{"formula": "CaMg3(CO3)4", "sg": "R32", "xc": "r²SCAN", "cell volume per atom [Å³/atom]": 10, "experiment": "volume 10.20 Å³/atom (diffraction)"}
{"formula": "Ti2GeN", "sg": "P63/mmc", "xc": "r²SCAN", "equilibrium crystal shape (ECS) elongation": 1.49, "particle flatness (Wulff model)": 1, "proportion of the equilibrium particle surface occupied by the dominant facet type [%]": 50, "mean specific surface energy of the Wulff polyhedron [J m-2]": 1.715, "E_f of a 5 nm nanoparticle [eV atom⁻¹]": -1.121, "sphericity of the Wulff shape": 0.93}
{"formula": "Hg27S26Br", "sg": "F-43m", "xc": "HSE", "cell volume per atom [Å³/atom]": 26}
{"formula": "NbO(AsO4)", "sg": "P4/nmm", "xc": "r²SCAN", "cell volume per atom [Å³/atom]": 13}
{"formula": "magnesium titanium nitride (MgTiN2)", "sg": "R-3m", "xc": "HSE06 with spin-orbit coupling where it matters, averaged at 300 K, over all directions", "average effective mass of holes with the HSE06 hybrid functional [m_e]": 0.52}
{"formula": "Sc6Pt5Ag intermetallic", "sg": "Immm", "case": "(112)-oriented surface", "xc": "r²SCAN", "work function φ [eV]": 3.4}
{"formula": "Ni (nickel)", "xc": "GGA-PBEsol", "crystal density [g/cm^3]": 9.39, "energy above the convex hull of competing phases [meV per atom]": 0, "DOS at EF [per eV per atom]": 1.67, "experiment": "density 8.9 g/cm³ (cubic, 293 K)"}
{"formula": "MgHfO3 (magnesium hafnate)", "sg": "R3c", "xc": "r²SCAN", "theoretical electronic band gap [eV]": 5.9}